| compound | space group | case | method | remark | result | measured |
|---|---|---|---|---|---|---|
| Ga2AlAsSe3 | Cm | (010) surface, 5.8 Å film | HSE12 | doubtful: the cell's symmetry or starting geometry may have kept it from a lower structure | calculated band gap 1.64 eV | - |
| Nb2Mg2O7 | No. 12 | - | r²SCAN+rVV10 | - | hole mass (harmonic mean over directions) 1.496 m_e | - |
| Al2GaN3 | No. 119 | neutral V(N) (next to 4 Al), 54-atom cell | r²SCAN+D3(BJ) | - | net spin moment of the cell 1 μB; largest spin moment on one atom 0.037 μB | - |
| Pd5Se8 | No. 119 | neutral Pd(Se) (3-fold site), 26-atom cell | PBEsol | - | density of states within about 0.4 eV of the Fermi level 0.463 states/eV per atom | - |
| Ti2MoCo | Fm-3m | Sc substituting for Ti, 1 in 16 | PBEsol | - | substitution energy 0.98 eV | - |
| CrLaAs2(11-20) slab | No. 166 | 4.0 Å film | r²SCAN+rVV10 | - | net moment 0.75 μB/atom | - |
| CuZnAs | Cmc21 | S substituting for As, 1 in 8 | MS1 | - | density of states within about 0.4 eV of the Fermi level 0.179 states/eV per atom | - |
| hexagonal SnNi3(0001) slab | - | 8.4 Å film | PBEsol | - | calculated band gap 0.00 eV | bulk SnNi3 (P63/mmc): band gap = 0 eV (a metal, no gap) |